hexagonal Fe3SnTe2 (P6_3/mmc, No. 194) by DFT (LDA) -> total magnetic moment per atom 1.0 μB/atom
orthorhombic Cu2GaMnSe4 (Fmm2, No. 42) by DFT-PBEsol -> unit-cell edge length a 7.879 Å, lattice constant b 7.880 Å, lattice parameter c 11.00 Å, theoretical density 5.520 g/cm^3, mean NN distance 2.388 Å
tetragonal B2Al3N4P (I-4m2, No. 119) by PET-OMAD-S (machine-learned potential) (remark: without LO-TO splitting) -> maximum zone-center phonon frequency (no LO-TO splitting) 891 cm^-1
trigonal HfSi5CGe5 (P3m1, No. 156) by PET-OMat-S (machine-learned potential) -> wavenumber of the lowest-lying optical phonon at the Brillouin zone centre (negative if imaginary) -25.87 cm^-1
wolframite InNbO4 by LAK -> median photon energy hν for optical transitions 7.232 eV
hexagonal Pd5AuGe3 (P6_3/mcm, No. 193), 2.5 GPa by DFT-PBEsol -> D(E) averaged from about 0.4 eV below to about 0.4 eV above EF 0.464 states/eV per atom
beta-Cr2N (P-31m, No. 162) by MACE-MPA-0 (machine-learned potential) -> polycrystalline shear modulus in the Voigt-Reuss-Hill approximation 110.7 GPa, isotropic Young's modulus in the Voigt–Reuss–Hill (VRH) scheme 291.4 GPa, elastic stiffness c11 378.4 GPa, elastic stiffness c12 186.5 GPa, elastic stiffness c13 215.0 GPa, elastic stiffness c33 400.1 GPa; vs lab value: Young's modulus = 313.8 GPa (hexagonal)
monoclinic Sr4CrFeO6 (C2/m, No. 12), uniaxial [001] strain of +0.8% by MACE-MPA-0 (machine-learned potential) -> atomic volume 16 Å^3/atom
trigonal Zr3NbAl2C2 (P-3m1, No. 164), P-3m1-type order, 17% pairs of dissimilar atoms by PBEsol+SOC -> D(E) averaged from about 0.4 eV below to about 0.4 eV above EF 0.409 states/eV per atom
FeSn4 (P4/mcc), +1.5% biaxial strain in the (001) plane, other dimensions held by N12 (remark: doubtful) -> D(E) averaged from about 0.2 eV below to about 0.2 eV above EF 0.468 states/eV per atom
triclinic C20H10Cl8O4 (P-1, No. 2) by DD-PBE0 -> computed direct band gap 4.319 eV
trigonal ZrSn2SSe5 (P3m1, No. 156) by rev-vdW-DF2 -> electron effective mass 0.42 m0
trigonal Rh2Al2Sn (P-3m1, No. 164), at the lattice parameters of Rh2In2Sn by DFT-PBEsol -> bulk modulus B0 81 GPa
CIN (R3m) by HSE06+D3 -> bulk modulus B0 8 GPa
NbO2 (Fm-3m) by PET-OMat-S (machine-learned potential) -> bulk modulus B0 268 GPa; vs lab value: NbO2 (distorted rutile (alpha), I41/a): bulk modulus = 230 GPa (powder, equation of state from x-ray diffraction)
orthorhombic MnFe3Pd3Ni (Pmm2, No. 25) by DFT-PBEsol -> D(E) averaged from about 0.2 eV below to about 0.2 eV above EF 0.693 states/eV per atom, spin polarisation near the Fermi level -54.10 %, highest spin moment of any atom 3.414 μB
tetragonal LaCoC2 (P4_1, No. 76), at the lattice parameters of LaRuC2 by DFT-HSE06 -> computed direct band gap 0.635 eV
Sc3GaO (Pmmm) by DFT-r2SCAN -> theoretical density 4.363 g/cm^3, mean NN distance 2.346 Å, unit-cell edge length a 3.296 Å, lattice constant b 4.212 Å, lattice parameter c 6.047 Å, minimum pair distance r_min around Ga sites 3.024 Å
tetragonal Co2Ag3Al3 (P4/mmm, No. 123), 10 GPa by DFT-PBEsol -> total magnetic moment per atom 0.1 μB/atom
monoclinic Ga2ScAlO6 (C2/m, No. 12) by DFT-PBEsol -> electron effective mass 0.34 m0
rhombohedral Cu2Pb3Se3Te2 (R-3m, No. 166) by DFT-r2SCAN -> ΔHf -0.2 eV/atom
orthorhombic ordered Hf0.5Ti0.5GeO4 (Imm2, No. 44), ε_biax = +0.75% in the (001) plane by DFT-r2SCAN -> computed electronic band gap 2.1 eV
CoNi5 (C2/m), +2% biaxial strain in the (001) plane by optB88-vdW -> D(E) averaged from about 0.2 eV below to about 0.2 eV above EF 1.333 states/eV per atom, spin polarisation near the Fermi level -75.98 %, highest spin moment of any atom 1.693 μB
monoclinic ordered AlGaS0.5Te2.5 (Cm, No. 8) by DFT-r2SCAN -> hole effective mass (harmonic mean over directions) 0.625 m0
LuPd4 (I4/m) by r2SCAN+rVV10 -> atomic volume 16 Å^3/atom
Hf2W7 (P-3m1) by SCAN (remark: doubtful: it includes the strain energy of another functional's geometry) -> ΔHf 0.0 eV/atom
monoclinic Ag3Cl5 (C2/m, No. 12), uniaxial [010] strain of +1% by vdW-DF2 -> D(E) averaged from about 0.2 eV below to about 0.2 eV above EF 0.391 states/eV per atom, ΔE vs. the undeformed cell -0.082 meV per atom, stress along the uniaxial loading direction (positive for tension) 0.227 GPa
monoclinic Ba2MnB2O6 (C2/m, No. 12), ferromagnetically ordered by SCAN -> total magnetic moment per atom 0.5 μB/atom
monoclinic ordered Hg0.25Cd0.75Se0.25Te0.75 (Cm, No. 8) by DFT-r2SCAN -> electron effective mass 0.06 m0
Ti3Sn (Pm-3m), +2.4% biaxial strain in the (110) plane by DFT-HSE06 -> atomic volume 18 Å^3/atom
rhombohedral MgPb3SnSe5 (R3m, No. 160), at the lattice parameters of MgPb3SnS5 by DFT-r2SCAN -> D(E) averaged from about 0.2 eV below to about 0.2 eV above EF 0.020 states/eV per atom
BaPuO3 (Pm-3m) by SevenNet-0 (machine-learned potential) -> atomic volume 17 Å^3/atom; vs lab value: BaPuO3 (Pnma): volume = 16.84 Å³/atom (diffraction)